Computed values

| crystal | symmetry | observed | functional | theoretical E_gap [eV] |
|---|---|---|---|---|
| LaAcGaN3 | C2/c | - | DFT-HSE06 | 2.66 |
| Ba4O16TeW3 | P-4, tetragonal | - | DFT-r2SCAN | 4.02 |
| Ba4AsTe2Br | R-3m | - | r2SCAN+rVV10 | 0.43 |
| Ga5NO6 | P6_3mc, hexagonal | - | DFT-HSE06 | 3.85 |
| Cu3PS4 | P-43m | - | DFT-HSE06 | 0.80 |
| As2MgO6 | P-31m, trigonal | - | DFT-HSE06 | 5.47 |
| AuO2Sc | P6_3/mmc, hexagonal | - | an optimally tuned hybrid with spin-orbit coupling | 3.18 |
| K2O5Th2 | C2/m, monoclinic | - | DFT-r2SCAN | 4.34 |
| F32NaPa4Tl11 | Amm2, orthorhombic | - | PBE0 | 5.26 |
| As2MoNbS4 | P2_1/c, monoclinic | - | DFT-PBEsol | 0.00 |
| gallium monoxide | Pbca, orthorhombic | - | DFT-HSE06 | 2.94 |
| LN-type zinc metastannate | - | band gap = 3.4 eV | an optimally tuned hybrid with spin-orbit coupling | 3.73 |
| Cs12HfSiTe2F16 | P-3m1 | - | DFT-HSE06 | 3.13 |
| NaIr5P3 | P4/nmm | - | DFT-r2SCAN | 0.00 |
| CoCuO2 delafossite | - | - | DFT-HSE06 | 2.45 |
| B3AsP2 | Cc | - | DFT-r2SCAN | 1.36 |
| As2In2Se7Zn7 | F222, orthorhombic | - | DFT-r2SCAN | 1.29 |
| HfO8Ti3 | P2_1, monoclinic | - | DFT-HSE06 | 4.06 |
| Sc3Se6Y | R3, rhombohedral | - | r2SCAN+rVV10 | 1.64 |
| Cs2Se3Te | P2_1/c, monoclinic | - | r2SCAN+rVV10 | 2.01 |
| Ru2SnTa2Te | I-42d, tetragonal | - | DD-r2SCANH with spin-orbit coupling | 1.13 |
| O6SiZr2 | I4_1/a, tetragonal | - | DFT-HSE06 | 5.62 |
| SrSc7As4S4 | Cmmm | - | DFT-r2SCAN | 0.00 |
| BeGeN2 | Pmc2_1, orthorhombic | band gap = 4.9 eV (powder, diffuse reflectance) | DFT-HSE06 | 4.86 |